{"formula": "Pb₂(SO₄)F₂ (lead fluoride sulfate)", "sg": "C2/c", "xc": "r2SCAN+rVV10", "volume [Å³ per atom]": 14, "expt.": "volume = 14.53 Å³/atom (diffraction)"}
{"formula": "Lu4HfN4", "sg": "I4/m", "xc": "r²SCAN", "bulk modulus [GPa]": 164}
{"formula": "Ti₄CO₅", "sg": "C2", "xc": "r2SCAN, harmonic", "lowest optical phonon at Γ (negative if imaginary) by r2SCAN [cm⁻¹]": 175, "highest phonon at Γ without the LO shift by r2SCAN [cm⁻¹]": 770, "lowest phonon among the waves that double the cell (negative if imaginary) by r2SCAN [cm⁻¹]": 128, "most imaginary phonon (negative, or 0 if there is none) by r2SCAN [cm⁻¹]": 0, "top of the phonon spectrum by r2SCAN [cm⁻¹]": 770, "mean phonon frequency by r2SCAN [cm⁻¹]": 375}
{"formula": "Zn₂SnGeP₄", "sg": "I4̄", "xc": "r2SCANh", "net magnetic moment [μB per atom]": 0.0}
{"formula": "BiAsO₄ (bismuth arsenate)", "sg": "P2₁/c", "xc": "HSE06", "volume [Å³ per atom]": 14, "expt.": "volume = 13.35 Å³/atom (diffraction)"}
{"formula": "Sr₃Ga₂P₄", "sg": "C2/c", "xc": "r2SCAN+U", "formation energy [eV per atom]": -1.1}
{"formula": "CuNbO₃", "sg": "C2/m", "xc": "r²SCAN", "density [g/cm³]": 4.93, "energy above competing phases [meV/atom]": 32, "cohesive energy [eV/atom]": 5.91}
{"formula": "Bi₃O₂S₃", "sg": "I4/mmm", "case": "(001)-oriented surface", "xc": "r2SCAN+rVV10", "ionization potential [eV]": 4.7}